DFT results

[r²SCAN+rVV10, for the best-conducting or the mean polarisation] CuBe [Pm-3m], wavelength: 633, thickness: 10: energy of the lowest plasmon for the best-conducting or the mean polarisation = 3.26 eV
[r2SCAN] Na2AgI4 [Cm]: volume = 36 Å³ per atom
[r2SCAN] Co2FeAl [Fm-3m, #225]: net moment = 1.3 μB per atom [experiment: saturation moment per atom 1.32 μB (L2_1, 4 K)]
[r2SCAN] Re3S2Br5 [R3]: energy of formation = -0.6 eV per atom
[r²SCAN+U] orthorhombic lanthanum titanium trioxide: density = 6.18 g/cm³, energy above competing phases = -72 meV/atom
[r²SCAN+U] RbMnCl4 [Cm, #8]: density = 2.62 g/cm³
[r2SCAN] CoF4 [I-43m]: net moment = 1.0 μB per atom
[HSE06+D3] AlO(OH) (aluminum oxide hydroxide) [R3m, #160]: net moment = 0.0 μB per atom
[r²SCAN+U] VF3 (vanadium trifluoride) [I4_132, #214]: energy of formation = -3.1 eV per atom [experiment: VF3 (R-3c): formation enthalpy -1297 kJ/mol (298.15 K)]
[r2SCAN] CaSO4 (anhydrous calcium sulfate) [P4_2nm, #102], non-spin-polarized: energy of formation = -2.2 eV per atom [experiment: CaSO4 (anhydrite, Cmcm): formation enthalpy -342.4 kcal/mol, or -2.475 eV/atom (298 K)]
[r2SCAN] BaTe3 [P-421m]: shear modulus = 17 GPa, Young's modulus = 42 GPa
[HSE06] AgBa2GaO4 [P4/mmm, #123]: calculated band gap = 2.8 eV
[r2SCAN] HfRe [Pm-3m, #221]: energy of formation = -0.3 eV per atom
[HSE06] CaIn2S4 (calcium indium sulfide) [Imma, #74]: calculated band gap = 1.4 eV [experiment: CaIn2S4 (Fd-3m): band gap 1.98 eV]
[r2SCAN] RaCO3 [P63mc]: density = 5.79 g/cm³, energy above competing phases = 13 meV/atom, cohesive energy = 5.89 eV/atom
[LAK] Li3P (trilithium phosphide) [R-3m, #166]: volume = 14 Å³ per atom [experiment: Li3P (P63/mmc): volume 14.63 Å³/atom (167 K, diffraction)]